Calculated properties

| Crystal | Symmetry | Theory | V/N [Å³/atom] | lab value |
|---|---|---|---|---|
| CaLaFeSnO6 | Pc | r2SCAN+rVV10 | 12 | - |
| hexagonal Mg3Ca4H14 | P-62m, no. 189 | r2SCAN meta-GGA | 11 | - |
| orthorhombic Fe4CaBaO7 | Pna2_1, no. 33 | r2SCAN+U | 14 | - |
| tetragonal Pd6FeTa | P4/mmm, no. 123 | r2SCAN meta-GGA | 15 | - |
| Hf7ZrO16 | P1 | HSE06 hybrid DFT | 11 | - |
| monoclinic palladium diphosphide | C2/c, no. 15 | HSE06 hybrid DFT | 17 | - |
| cubic MnTi3 | Fm-3m, no. 225 | r2SCAN meta-GGA | 17 | - |
| tetragonal Ga5PdEr | P4/mmm, no. 123 | r2SCAN meta-GGA | 18 | - |
| hexagonal YSrSi4N7 | P6_3mc, no. 186 | r2SCAN meta-GGA | 12 | volume 11.57 Å³/atom (diffraction) |
| triclinic RuC4O4F6 | P-1, no. 2 | r2SCAN+rVV10 | 12 | - |
| SrTeS3 | Pna21 | r2SCAN meta-GGA | 27 | - |
| monoclinic HgCu2SiTe2Se2 | C2, no. 5 | r2SCAN+rVV10 | 25 | - |